r²SCAN+rVV10 predicts that a K-for-Cs substitution (site 3 of 4) in Cs2PbO2 (space group P-1, #2) (1 in 16) has a theoretical largest E_g near the Fermi energy of 2.098 eV and a theoretical energy gap between occupied and unoccupied states of 2.098 eV. HISS gives B substituting for Ge in clinopyroxene MgGeO3 (space group C2/c) (25% B) (remark: doubtful) a theoretical largest E_g near the Fermi energy of 3.884 eV. Measurements on undoped MgGeO3 (Pbca) find an optical gap of 5.68 eV (polycrystal, 295 K, diffuse reflectance). HSE gives a Mn-for-Cu substitution in CuIn3As2Te2 (space group P-4m2, #115) (1 in 4) (remark: doubtful: the moment doesn't fit the electron count, so bands are partly filled on this k-mesh) a theoretical largest E_g near the Fermi energy of 0.383 eV, a theoretical energy gap between occupied and unoccupied states of 0.000 eV, a net spin magnetization integrated over the cell of 4.75 μ_B and a maximum atom-resolved spin moment of 4.598 μ_B. HSE gives Ti substituting for Bi in SrBi2O6 (space group P-31m) (1 in 6) a theoretical largest E_g near the Fermi energy of 2.087 eV, a theoretical energy gap between occupied and unoccupied states of 0.000 eV, a net spin magnetization integrated over the cell of 1 μ_B and a maximum atom-resolved spin moment of 0.160 μ_B. In experiments on undoped SrBi2O6 (P-31m), the optical gap is 1.93 eV (diffuse reflectance). HSE gives a Hf-for-Sn substitution in Sr2SnO4 (space group P4_2/ncm, #138) (1 in 4) a theoretical largest E_g near the Fermi energy of 4.811 eV and a theoretical energy gap between occupied and unoccupied states of 4.811 eV. Experimentally, undoped Sr2SnO4 (Cmce) has an optical gap of 4.6 eV (roughly, at an unstated temperature, by optical absorption). HSE gives a 2D slab of ordered SnS1.5Te0.5 a theoretical largest E_g near the Fermi energy of 1.279 eV and a theoretical energy gap between occupied and unoccupied states of 1.279 eV. TASK gives a Hf-for-Al substitution in cubic AlN (space group F-43m, #216) (3.7% Hf) a theoretical largest E_g near the Fermi energy of 4.340 eV and a theoretical energy gap between occupied and unoccupied states of 0.000 eV. In the lab, undoped AlN (zinc blende, F-43m) shows a band gap of 5.34 eV (indirect). r²SCAN+rVV10 gives a Pb-for-Li substitution in zincblende LiCl (1 in 27) a theoretical largest E_g near the Fermi energy of 4.073 eV and a theoretical energy gap between occupied and unoccupied states of 0.000 eV. When undoped LiCl (rock-salt, Fm-3m) is measured, the band gap is 9.5 eV (approximate). HSE gives I substituting for Se in zinc-blende BeSe (space group F-43m) (6.25% I) a theoretical largest E_g near the Fermi energy of 3.071 eV and a theoretical energy gap between occupied and unoccupied states of 0.000 eV. In experiments on undoped BeSe (F-43m), the band gap is 4.2 eV. HSE predicts that a Cu-for-Cd substitution in ordered Cd0.25Zn0.75Se (space group Cm, #8) (1 in 4) (remark: doubtful) has a theoretical largest E_g near the Fermi energy of 1.853 eV, a net spin magnetization integrated over the cell of 0.000 μ_B and a maximum atom-resolved spin moment of 0.000 μ_B. Measurements on Cd0.25Zn0.75Se (alloy, F-43m) find a band gap of 2.46 eV (film, 15 K, photoluminescence). HSE gives a Fe-for-Ti substitution in ilmenite NiTiO3 (space group R-3, #148) (1 in 8) (remark: not the ground state; doubtful) a theoretical largest E_g near the Fermi energy of 1.912 eV. mBEEF predicts that KTaO3 (space group Pm-3m, #221) has a theoretical largest E_g near the Fermi energy of 2.516 eV and a theoretical energy gap between occupied and unoccupied states of 2.516 eV. As measured, KTaO3 (Pm-3m) has a band gap of 3.6 eV (perovskite). r²SCAN50 gives a Ta-for-Hf substitution in MnHfF6 (space group Fm-3m, #225) (1 in 4) (remark: doubtful: the run may have ended in a false, metastable or unconverged electronic or spin state) a theoretical largest E_g near the Fermi energy of 5.348 eV and a theoretical energy gap between occupied and unoccupied states of 0.000 eV. r²SCAN gives Na3InSb2 (space group P2_1/c, #14) a theoretical largest E_g near the Fermi energy of 0.701 eV and a theoretical energy gap between occupied and unoccupied states of 0.701 eV. HSE gives a S-for-Te substitution (site 2 of 2) in ordered CdSe0.2Te0.8 (space group Cm, #8) (1 in 12) a theoretical largest E_g near the Fermi energy of 1.389 eV and a theoretical energy gap between occupied and unoccupied states of 1.389 eV. Measurements on undoped CdSe0.2Te0.8 (alloy, F-43m) find a band gap of 1.43 eV (photoluminescence). HSE predicts that an As-for-Se substitution (site 1 of 3) in ordered RbSbS0.5Se1.5 (space group P1, #1) (1 in 12) has a theoretical largest E_g near the Fermi energy of 1.175 eV, a theoretical energy gap between occupied and unoccupied states of 0.939 eV, a net spin magnetization integrated over the cell of 1 μ_B and a maximum atom-resolved spin moment of 0.323 μ_B. HSE predicts that TiMnO4 (space group Cccm, #66) has a theoretical largest E_g near the Fermi energy of 3.034 eV, a theoretical energy gap between occupied and unoccupied states of 3.034 eV and a maximum atom-resolved spin moment of 2.733 μ_B. GW (G₀W₀@HSE06) gives a neutral missing Te atom (next to 2 Cd and 2 Zn) in ordered Cd0.75Zn0.25Se0.5Te0.5 (space group Pm, #6) (32-atom cell) a theoretical largest E_g near the Fermi energy of 2.203 eV and a theoretical energy gap between occupied and unoccupied states of 2.203 eV. LDA predicts that a neutral B interstitial in InAl2B3N6 (space group Cm) (36-atom cell) has a theoretical largest E_g near the Fermi energy of 0.932 eV and a theoretical energy gap between occupied and unoccupied states of 0.000 eV. PBEsol0 gives Mn substituting for W in WO3 (space group Pm-3m) (1 in 8) (remark: doubtful: the moment doesn't fit the electron count, so bands are partly filled on this k-mesh) a theoretical largest E_g near the Fermi energy of 1.153 eV, a theoretical energy gap between occupied and unoccupied states of 0.000 eV, a net spin magnetization integrated over the cell of 2.5 μ_B and a maximum atom-resolved spin moment of 2.776 μ_B. In experiments on undoped WO3 (monoclinic), the band gap is 2.6 eV (approximate value). HSE gives Mn substituting for Ru in Na4RuH6 (space group R-3c) (1 in 4) (remark: doubtful) a theoretical largest E_g near the Fermi energy of 2.427 eV. HSE predicts that a Cl-for-S substitution (next to 4 Cd) in ordered Cd0.8Hg0.2S0.4Se0.6 (space group P1, #1) (1 in 6) has a theoretical largest E_g near the Fermi energy of 1.112 eV and a theoretical energy gap between occupied and unoccupied states of 0.000 eV. HSEsol predicts that a neutral missing Al atom (site 5 of 8) in ordered AlP0.125As0.375Sb0.5 (space group Pm, #6) (32-atom cell) (remark: doubtful) has a theoretical largest E_g near the Fermi energy of 0.474 eV, a net spin magnetization integrated over the cell of 0.500 μ_B and a maximum atom-resolved spin moment of 0.261 μ_B. M08-SO gives Cd2MnSbO6 (space group C2/m, #12) (remark: not the ground state) a theoretical largest E_g near the Fermi energy of 5.991 eV, a theoretical energy gap between occupied and unoccupied states of 5.991 eV and a maximum atom-resolved spin moment of 3.961 μ_B. HSE gives Al substituting for Zn (site 1 of 2) in Zn2SiO4 (space group R-3) (1 in 12) a theoretical largest E_g near the Fermi energy of 4.584 eV and a theoretical energy gap between occupied and unoccupied states of 0.000 eV. Experiment gives undoped Zn2SiO4 (willemite, R-3) a band gap of 5.4 eV. HSE predicts that an Au-for-Al substitution (site 4 of 4) in kyanite (Al2SiO5) (1 in 8) has a theoretical largest E_g near the Fermi energy of 2.596 eV, a theoretical energy gap between occupied and unoccupied states of 1.833 eV, a net spin magnetization integrated over the cell of 2 μ_B and a maximum atom-resolved spin moment of 1.020 μ_B. In experiments on undoped Al2SiO5 (kyanite, P-1), the band gap is 9.4 eV (300 K, normal-incidence specular reflectance). HSE predicts that Ag3NbSe2Te2 (space group Cmm2, #35) has a theoretical largest E_g near the Fermi energy of 1.752 eV and a theoretical energy gap between occupied and unoccupied states of 1.752 eV. HSE gives a Be-for-Cu substitution in stannite-type Cu2ZnGeTe4 (1 in 8) a theoretical largest E_g near the Fermi energy of 0.281 eV and a theoretical energy gap between occupied and unoccupied states of 0.000 eV. GW (G₀W₀@r²SCAN) predicts that orthorhombic SiSe2 has a theoretical largest E_g near the Fermi energy of 3.275 eV and a theoretical energy gap between occupied and unoccupied states of 3.275 eV. As measured, SiSe2 (phase not stated) has a band gap of 2.4 eV. MS-PBEl predicts that a Sn-for-Ga substitution (site 1 of 3) in In3Ga3P5As (space group Pm, #6) (1 in 6) (remark: doubtful) has a theoretical largest E_g near the Fermi energy of 0.370 eV. HISS predicts that Gd substituting for Mo in scheelite-type BaMoO4 (space group I41/a) (1 in 4) (remark: doubtful) has a theoretical largest E_g near the Fermi energy of 2.627 eV. In the lab, undoped BaMoO4 (scheelite, I41/a) shows an optical gap of 4.47 eV (powder, ball-milled 30 min at 850 rpm, crystallite size 27 nm, UV-Vis absorption). HISS predicts that a 2D slab of CrSeBr has a theoretical largest E_g near the Fermi energy of 1.773 eV, a theoretical energy gap between occupied and unoccupied states of 1.773 eV and a maximum atom-resolved spin moment of 3.110 μ_B.